DFT results

CuBaO2 [Pnma] / r2SCAN+U / calculated least direct gap: 1.66 eV
CsGe [I41/acd] / HSE / calculated least direct gap: 1.50 eV / calculated band gap with spin-orbit coupling: 1.50 eV
MgCaSi [F-43m] / HSE / calculated least direct gap: 1.69 eV; vs measured: MgCaSi (Pnma): band gap = 0.26 eV (photoemission)
Os2LaNa3Si2O12 [C2] / HSE / calculated least direct gap: 2.42 eV / density: 6.10 g/cm³ / energy above competing phases: 126 meV/atom
Cu2Cd2O5 [C2/c] / r²SCAN / calculated least direct gap: 0.78 eV
LiFeSO4F [C2/c] / r2SCANh / calculated least direct gap: 3.22 eV / density: 3.39 g/cm³ / energy above competing phases: 19 meV/atom; vs measured: LiFeSO4F (triclinic, P-1): density = 3.23 g/cm³
BeMn2Ba2As2Te2 [P-4m2] / HSE / calculated least direct gap: 1.23 eV / calculated band gap with spin-orbit coupling: 1.12 eV
B6OS6 [P-3m1] / HSE / calculated least direct gap: 4.21 eV
ScCuSrF6 [P-1] / r²SCAN / calculated least direct gap: 2.08 eV
WSn2O7 [P21] / r2SCAN+rVV10 / calculated least direct gap: 2.50 eV
PtMgLa2Se5 [Pmc21] / r2SCAN+rVV10 / calculated least direct gap: 1.20 eV
Al2SbAs [R3m] / HSE / calculated least direct gap: 1.19 eV
ScNaK2O3 [Cmme] / HSE / calculated least direct gap: 4.35 eV
V2NbLaSe5 [Cmcm] / r2SCAN+rVV10 / calculated least direct gap: 0.08 eV
AuVCl6 [P21/c] / r2SCAN+U+rVV10 / calculated least direct gap: 1.13 eV
BiSrNaO4 [P4122] / HSE / calculated least direct gap: 3.00 eV / calculated band gap with spin-orbit coupling: 2.93 eV / density: 5.40 g/cm³ / energy above competing phases: 54 meV/atom
FeLiSeS [Pna21] / r2SCAN+rVV10 / calculated least direct gap: 1.28 eV
Be6BO6N [R3m] / r²SCAN / calculated least direct gap: 7.65 eV
Ga2BeSiN4 [Pna21] / r²SCAN / calculated least direct gap: 4.10 eV
Al2PdBaO5 [C2] / r²SCAN / calculated least direct gap: 0.79 eV
NiCr3O6 [R3] / HSE / calculated least direct gap: 1.87 eV / density: 5.40 g/cm³ / energy above competing phases: 37 meV/atom
BiCuC2O6 [P3121] / r2SCAN+rVV10 / calculated least direct gap: 2.02 eV
CuSiO3 [Pmma] / HSE / calculated least direct gap: 4.78 eV; vs measured: CuSiO3 (dehydrated dioptase, R-3): band gap = 3.52 eV (powder, 300 K, UV-VIS reflectance)
Mn2CoZnMgLiO8 [P43] / r2SCAN+U / calculated least direct gap: 2.10 eV
GaMn2Zn2BiTe4 [Pmn21] / HSE / calculated least direct gap: 1.44 eV
SnIn2O5 [P-1], spin polarisation off / r2SCAN+rVV10 / calculated least direct gap: 1.84 eV
Ge2ON2 [Pnnm] / HSE / calculated least direct gap: 4.04 eV / calculated band gap with spin-orbit coupling: 4.04 eV
CrRh3O6 [R-3m] / r2SCAN+U / calculated least direct gap: 0.62 eV
In2SbTe2 [Pm] / r2SCAN+rVV10 / calculated least direct gap: 1.00 eV
BiTiSiO5 [P-1] / r2SCAN+U+rVV10 / calculated least direct gap: 1.67 eV
LuNaGe [Pnma] / HSE / calculated least direct gap: 1.34 eV / calculated band gap with spin-orbit coupling: 1.19 eV
Ni2Mo2Cl11 [P-1] / r2SCAN+U+rVV10 / calculated least direct gap: 1.01 eV